First-principles data

Q: What does WC give for SnRu2Cr (R-3m)?
A: The net magnetic moment is 0.00 μB/atom.

Task: estimate the r²SCAN result for CdCN2 (R-3m) (+2.4% shear strain between [11-20] and [1-100]).
Answer: lowest optical phonon at the zone centre (negative if imaginary) 187.9 cm⁻¹, mean electronic relative permittivity 4.144 and long-wavelength refractive index (mean over directions) 2.036

Q: What does PET-OMAD-S (machine-learned potential) give for Sn3CSi2 (Imm2)?
A: The lowest optical phonon at the zone centre (negative if imaginary) is 19.35 cm⁻¹.

Task: estimate the GW (G₀W₀@PBEsol) result for Co3KCs2Se6 (C2/m) (biaxially strained by +2.4% in the (100) plane).
Answer: calculated band gap 0.88 eV

Q: What does LDA give for Rb2CN2 (C2/m) (remark: doubtful: it includes the strain energy of another functional's geometry)?
A: The formation energy is -0.61 eV/atom.

Task: estimate the vdW-DF3-opt2 result for GaZn2AgS4 (I-42m).
Answer: calculated band gap 1.33 eV

Q: What does r²SCAN give for AgPdScY (Amm2)?
A: The volume is 21.5 Å³/atom.

Task: estimate the r²SCAN result for HfSrO3 (R-3) (biaxially strained by +2% in the (0001) plane).
Answer: volume 15.1 Å³/atom

Q: What does HSE06 give for Ge3Si7 (R3m) (biaxially strained by +1.5% in the (0001) plane)?
A: The strain normal to the (0001) plane is -0.560 %.

Q: What does HSE06 give for Zn3CdSeTe3 (R3m) (under 2 GPa pressure)?
A: The calculated band gap is 1.94 eV.

Q: What does PBEsol+DMFT give for TiWSiGe3 (C2)?
A: The largest lasting moment of a d shell in the paramagnet is 0.109 μB, the largest instantaneous moment of a d shell is 1.631 μB and the mass enhancement of the quasiparticles is 1.064.

Task: estimate the revTPSS result for IrBaF6 (R-3m).
Answer: net magnetic moment 0.12 μB/atom

Task: estimate the r²SCAN result for AlB3P2Bi2 (Cmm2).
Answer: lowest optical phonon at the zone centre (negative if imaginary) -115.2 cm⁻¹

Measurements on ZrCo (Pm-3m) find a volume of 16.09 Å³/atom (diffraction).
Q: What does HSE06 give for B2 ZrCo (remark: not the ground state)?
A: The volume is 17.0 Å³/atom.

Q: What does AK13 give for Zn2Pb3Te5 (I-4m2)?
A: The mean electronic relative permittivity is 7.654 and the long-wavelength refractive index (mean over directions) is 2.767.

Task: estimate the r²SCAN result for Pd4S (P-421c) (+3.6% uniaxial strain along [100], other dimensions held).
Answer: lowest optical phonon at the zone centre (negative if imaginary) 48.01 cm⁻¹

Q: What does PET-OMAD-S (machine-learned potential) give for Ga2AsBi (I-42d)?
A: The bulk modulus is 50 GPa.

Q: What does SevenNet-0 (machine-learned potential) give for Ca2FeO3 (P-3m1)?
A: The lowest optical phonon at the zone centre (negative if imaginary) is 118.6 cm⁻¹.

Task: estimate the r²SCAN result for Ga3Zn3Pd2AgSr3 (Cm).
Answer: mean distance from Pd to its 6 nearest neighbours 2.615 Å and mean distance from Ag to its 6 nearest neighbours 2.673 Å

Q: What does LDA give for HfZrNb2Si2 (I4mm)?
A: The volume is 17.2 Å³/atom.

Task: estimate the r²SCAN result for CuPtY2 (Amm2).
Answer: formation energy -0.85 eV/atom

Task: estimate the PET-OMat-S (machine-learned potential) result for InGa3P2Sb2 (C2).
Answer: bulk modulus 54 GPa

Q: What does r²SCAN give for ZrTi2S3Se3 (P3m1) (under 2 GPa pressure)?
A: The density of states within about 0.2 eV of the Fermi level is 0.172 states/eV per atom.

Task: estimate the DSH result for RbBrF (I4/mmm) (in the RbIF lattice).
Answer: calculated band gap 5.97 eV